Volume, by material and method

AgI3O8 (Pnc2). Measurements give 16.11 Å³/atom (293 K, diffraction). Calculations give 16.36 Å³/atom with r2SCAN.

Na7Al(CO3)2(HCO3)2F4 (P-1). In the lab it is 10.98 Å³/atom (diffraction). Calculations give 10.78 Å³/atom with r2SCAN.

C34H20F4O2 (P-1). Measurements give 10.09 Å³/atom (93 K, diffraction). Calculations give 10.03 Å³/atom with HSE06+D3(BJ), 9.722 Å³/atom with r2SCAN+D3(BJ), 9.771 Å³/atom with rVV10, 9.62 Å³/atom with r2SCAN+rVV10 and 9.978 Å³/atom with PET-MAD-S 1.6+D3(BJ) (machine-learned potential).

BaSc2Si3O10 (P21/m). Measurements give 12.37 Å³/atom (diffraction). Calculations give 12.44 Å³/atom with r2SCAN.

empressite (AgTe). Measurements give 25.74 Å³/atom (diffraction). Calculations give 25 Å³/atom with PBEsol, 25.43 Å³/atom with HSEsol, 24.86 Å³/atom with vdW-DF-cx, 26.86 Å³/atom with PBE0 and 26.88 Å³/atom with HSE06.

C6H7BrN2O3Pb (P21/c). Measurements give 12.17 Å³/atom (296 K, diffraction). Calculations give 11.71 Å³/atom with r2SCAN+rVV10.

Na5YW4O16 (I41/a). Experiment gives 14.26 Å³/atom (300 K, diffraction). Calculations give 13.76 Å³/atom with r2SCAN.

C4H10N4O2 (P-1). Measurements give 8.77 Å³/atom (295 K, diffraction). Calculations give 8.326 Å³/atom with PET-OMat-S+D3(BJ) (machine-learned potential), 8.306 Å³/atom with HSE06+D3 and 8.047 Å³/atom with r2SCAN+rVV10.